GGA-PBEsol gives AlB<sub>2</sub>Tc<sub>2</sub> in P4/mbm a volume of 10.2 Å³/atom.
r²SCAN predicts that Au<sub>2</sub>S (aurous sulfide) in Pn-3m has a density of 9.62 g/cm³, an energy above competing phases of -37 meV/atom and a cohesive energy of 3.38 eV/atom. Experimentally, it has a density of 11 g/cm³ (cubic, 298 K).
r²SCAN predicts that Ge<sub>3</sub>La<sub>3</sub>Ru<sub>2</sub> in Cmcm has a net magnetic moment of 0.00 μB/atom.
r²SCAN, from the optical spectrum predicts that HfRe in Fd-3m has a plasma energy of the free electrons of 6.95 eV.
r²SCAN gives Al<sub>4</sub>As<sub>5</sub>Ge<sub>4</sub>Si<sub>3</sub> in P-4m2 a net magnetic moment of 0.00 μB/atom.
HSE gives HgPtS<sub>2</sub> in P2<sub>1</sub>/c a formation energy of -0.41 eV/atom.
GGA-PBEsol predicts that Al<sub>2</sub>Pt<sub>3</sub>Sr in P6/mmm has a resistivity at 300 K of a square wire 8 nm wide of 8.6 μΩ cm.
GGA-PBEsol predicts that LiNiSb in F-43m has a formation energy of -0.35 eV/atom.
r²SCAN+rVV10 predicts that BaBiCd in P-6m2 has a formation energy of -0.66 eV/atom.
r²SCAN+rVV10 gives LiSH (lithium hydrogen sulfide) in R3m a net magnetic moment of 0.00 μB/atom.
r²SCAN predicts that ordered Mg<sub>0.5</sub>Hg<sub>0.5</sub>In in I4/mmm has a calculated band gap of 0.00 eV.
HSE predicts that TaBO4 in I41/amd has a volume of 8.8 Å³/atom. Measurements on it find a volume of 8.82 Å³/atom (diffraction).
r²SCAN predicts that CaNiAsH2 in P63/mmc has a phonon-limited resistivity at 300 K of 14.1 μΩ cm.
HSE gives PbTeO<sub>4</sub> (lead(II) tellurate) in C2/c a calculated band gap of 3.21 eV.
HSE gives NaNbS2 in P63/mmc a calculated band gap of 1.13 eV.
r²SCAN+rVV10 predicts that LuI2Br in C2 has a density-of-states mass of the electrons of 0.90 mₑ, an electron mass in the lightest direction of 0.56 mₑ, an electron mass in the heaviest direction of 2.08 mₑ, an electrons' distance to the next band at their edge of 0.59 eV, a density-of-states mass of the holes of 1.62 mₑ and a hole mass in the lightest direction of 0.61 mₑ.
r²SCAN gives B<sub>2</sub>Lu<sub>2</sub>N in R-3m a calculated band gap of 0.00 eV.
r²SCAN+rVV10, from the Fermi surface predicts that PdPtTe<sub>2</sub> in R3m has a mean plasma frequency of 6.17 eV.
r²SCAN+rVV10 gives SbSeI (antimony selenide iodide) in C2/m (remark: without LO-TO splitting) a highest zone-center phonon frequency of 209 cm-1. In experiments on SbSeI (Pnma), the highest zone-centre phonon is 206 cm⁻¹ (film, Raman scattering).
r²SCAN+rVV10 gives YAlO<sub>3</sub> (yttrium monoaluminate) in R-3c a volume of 10.0 Å³/atom. As measured, YAlO3 (P63/mmc) has a volume of 12.34 Å³/atom (diffraction).
r²SCAN+rVV10 predicts that CsCl-type rubidium iodide in Pm-3m has a formation energy of -1.71 eV/atom. When RbI (Fm-3m) is measured, the formation enthalpy is -330 kJ/mol (298 K, thermochemical table).
r²SCAN+rVV10 gives CaThAs2 in R-3m a formation energy of -1.60 eV/atom.
r²SCAN+D4 gives Hg4(OH)Cl3 in Pm a volume of 23.6 Å³/atom.
r²SCAN gives BeCaN<sub>2</sub>Zn in Fmmm a calculated Kane energy of the transition across the least direct gap of 0.01 eV.
Boltzmann transport at a constant relaxation time (r²SCAN's bands fitted to HSE06's, with spin-orbit coupling) gives CuLuTe<sub>2</sub> in P3m1 (temperature: 600, bands: hse06, doping: 20) a Seebeck coefficient with 10²⁰ electrons per cm³ at 600 K from the bands alone of -303 μV/K, a conductivity mass with 10²⁰ electrons per cm³ at 600 K of 0.49 mₑ, a complexity factor with 10²⁰ electrons per cm³ at 600 K of 11.0, a peak power factor with electrons at 600 K for 10 fs of 78.2 μW/(cm K²), a peak power factor with electrons at 600 K for 10 fs along the best axis of 116.5 μW/(cm K²) and a ratio of the best axis's peak power factor with electrons at 600 K to the worst axis's at that doping of 62.3.
r²SCAN gives N<sub>3</sub>Nd<sub>3</sub>OSr in P4/mmm a density of 6.99 g/cm³ and an energy above competing phases of 26 meV/atom.
GGA-PBEsol predicts that rock salt palladium monohydride has a logarithmic mean energy of the phonons that couple of 23.0 meV, a London penetration depth without defects of 49 nm, a coherence length without defects of 8 nm, a spread of the superconducting gap over the Fermi surface of 36 % and a product of λ and the phonons' mean square energy of 1747 meV².
r²SCAN+U gives FeLi<sub>2</sub>MnO<sub>4</sub> in I-4m2 a formation energy of -2.03 eV/atom.
r²SCAN+rVV10 predicts that O<sub>7</sub>STe<sub>2</sub> in Pmn2<sub>1</sub> has a density of 4.65 g/cm³, an energy above competing phases of -45 meV/atom and a cohesive energy of 4.07 eV/atom. As measured, it has a density of 4.61 g/cm³ (calculated from X-ray cell).
HSE predicts that Cu<sub>2</sub>HgI<sub>4</sub> (cuprous mercuric iodide) in I-4 has a calculated least direct gap of 1.83 eV, a density of 5.75 g/cm³ and an energy above competing phases of -1 meV/atom. Measurements on Cu2HgI4 (I-42m) find a band gap of 1.96 eV (film, optical measurement). Measurements on Cu2HgI4 (β, cubic) find a density of 6.102 g/cm³.
r²SCAN gives KNO in C2/m a net magnetic moment of 0.00 μB/atom.
an independent-particle absorption spectrum (r²SCAN+rVV10, shifted to HSE06's gap) gives vacancy-ordered double perovskite cesium hexachlorotellurate (gap: HSE06, wavelength: 589, thickness: 500) a calculated height of the onset of absorption above the band gap of 0.23 eV, a spread of the onset of absorption between polarisations of 0.00 eV, an absorption coefficient at 589 nm of 0.00 per μm, a limiting solar efficiency of a film 500 nm thick of 1.1 % and a Abbe number of 12.3.